Computed values

Pb4Nb2O9 in P63/m
functional: r2SCAN
formation enthalpy: -2.05 eV atom⁻¹

alpha-CTa<sub>2</sub> in P-3m1, at 5 GPa
functional: PBEsol
volume: 13.4 Å^3/atom
measured: CTa2 (P-3m1) at ambient pressure: volume 13.77 Å³/atom (293 K, diffraction)

tetragonal Ba<sub>2</sub>AgAu<sub>4</sub>Sb<sub>3</sub> in P-4m2, +1.5% uniaxial strain along [110]
functional: r2SCAN
a-axis lattice constant: 4.874 Å
lattice parameter c: 10.98 Å
ρ: 9.776 g/cm^3
average nearest-neighbor distance ⟨d<sub>NN</sub>⟩: 2.932 Å
shortest Ag–neighbor distance in the first coordination shell: 2.789 Å
distance from silver to the furthest atom in its first coordination sphere: 2.789 Å

Ca6SiGeO2 in P4/mmm
functional: PBEsol
elastic stiffness c44: 53.32 GPa
Poisson's ratio (Voigt–Reuss–Hill average): 0.173
v<sub>L</sub> (polycrystal): 6.674 km s⁻¹
transverse elastic wave velocity in the polycrystal: 4.196 km s⁻¹
Debye temperature derived from elastic moduli: 504.3 K

inverse Heusler Fe<sub>2</sub>CoGe
functional: LDA
remark: without LO-TO splitting
top zone-centre optical mode: 271 cm⁻¹

orthorhombic Ti<sub>2</sub>NbCo<sub>3</sub> in Amm2, at 2.5 GPa
functional: PBEsol
total magnetic moment per atom: 0.43 Bohr magnetons per atom

Hf3FeIr2 in P4/mmm
functional: PBEsol+SOC
electronic density of states near the Fermi level (within about 0.2 eV): 0.708 states/eV per atom
maximum site-projected spin moment: 0.989 μ_B
largest orbital moment magnitude on any atom: 0.040 μ_B

Mg2LaBiO6 in R3, R3 order with 62% unlike pairs
functional: HSE06
formation enthalpy: -2.24 eV atom⁻¹

orthorhombic LaYAl<sub>2</sub>O<sub>6</sub> in Imm2
functional: PET-OMat-S (machine-learned potential)
volume: 10.8 Å^3/atom

LaCdGa2Al4 in P4/mmm
functional: PBEsol
ρ: 5.125 g/cm^3
average nearest-neighbor distance ⟨d<sub>NN</sub>⟩: 2.663 Å
a-axis lattice constant: 4.540 Å
lattice parameter c: 7.838 Å
mean distance d<sub>avg</sub> of the 8 nearest atoms from the Cd site: 2.686 Å

PtNi4 in I4/m, +2.4% biaxial strain in the (001) plane
functional: MS2
total magnetic moment per atom: 0.73 Bohr magnetons per atom

Ge2N2O in Cmc21, +1.5% uniaxial strain along [100], other dimensions held
functional: HSE06+BSE
refractive index at 589 nm including excitonic effects: 2.089
measured: Ge2N2O (phase not stated): refractive index 1.8 (film, GeO2 layer nitrided by long ammonia anneal)